Simulation summary

crystal; symmetry; system; functional; remark; result; measured
alpha-TiNBr; Pmmn, no. 59; -4.5% [001] uniaxial strain, lateral dimensions fixed; PBE+D3(BJ); -; lowest ω_opt(Γ) (< 0 if imaginary) 80.04 1/cm; -
HSnPS3; -; sheet; DFT-LDA; -; VBM depth below vacuum 5.9 eV; -
Pt; Fm-3m; -; AM05; -; atomic volume 15 Å3/atom; volume 15.08 Å³/atom (diffraction)
GaAlNP; P3m1, no. 156; +2.4% [11-20] uniaxial strain, lateral dimensions fixed; DFT (PBE); -; "elastic strain energy 4.462 meV per atom; uniaxial tensile stress (negative in compression) 3.614 GPa"; -
ZnH2O2; -; ultrathin sheet; PBEsol+D3(BJ); -; computed lowest direct band-gap energy E_dir 2.780 eV; -
CaZnBiF; P4/nmm, no. 129; -; HSEsol; -; computed energy gap 0.7 eV; -
KCu2Se2; I4/mmm; -; SCAN; -; density of electronic states g(E) within roughly 0.2 eV on either side of the Fermi level 0.501 states/eV per atom; -
RuCoNi2; Cc, no. 9; -; SevenNet-l3i5 (machine-learned potential); -; "arithmetic mean of the Voigt and Reuss shear moduli 77.80 GPa; modulus of elasticity (Hill average) 210.0 GPa; Poisson's ratio (Hill) 0.350; speed of sound (longitudinal, polycrystalline) 5.813 km/s; isotropic aggregate V_S 2.793 km/s; Θ_D (elastic) 413.6 K"; -
c-Si; -; -; PBEsol+SOC; -; computed lowest direct band-gap energy E_dir 2.473 eV; smallest direct gap 3.4 eV (298 K, at Γ)
SnSF2; P4/mmm; -; AM05; -; "density of electronic states g(E) within roughly 0.2 eV on either side of the Fermi level 1.072 states/eV per atom; mean Fermi speed 1.615 10⁵ m/s; arithmetic mean of the Voigt and Reuss shear moduli 27.32 GPa; modulus of elasticity (Hill average) 69.24 GPa; elastic stiffness coefficient c11 157.7 GPa; elastic stiffness coefficient c12 1.96 GPa"; -
InScAl2O6; P21/c, no. 14; -; DFT (PBE); -; "shortest O–X distance (X in the first shell) 1.777 Å; maximum distance from O to its first-shell neighbors 1.855 Å"; -
hexagonal La2O2S; -; +1.5% isotropic strain within the (0001) plane; GW (G0W0 from PBE); -; computed energy gap 5.0 eV; -
In5Al2N7; C2, no. 5; +1.6% isotropic strain within the (001) plane; PBE0@PBE; -; computed energy gap 2.0 eV; -
NbTi3Ge4; Pmmm, no. 47; -; PET-OMAD-S (machine-learned potential); without LO-TO splitting; highest-frequency Γ mode without LO–TO splitting 320 1/cm; -
VTiGe2; Cmmm, no. 65; -; DFT (PBE); -; "density ρ 6.589 g cm⁻³; average nearest-neighbor distance ⟨d_NN⟩ 2.569 Å; lattice parameter a 3.554 Å; lattice parameter b 4.598 Å; unit-cell edge length c 7.528 Å; average V-site bond length (12 nearest neighbors) 2.797 Å"; -
Ni6Ge2P; P-62m, no. 189; external pressure of 6 GPa; PET-MAD-S 1.6 (machine-learned potential); -; atomic volume 11 Å3/atom; -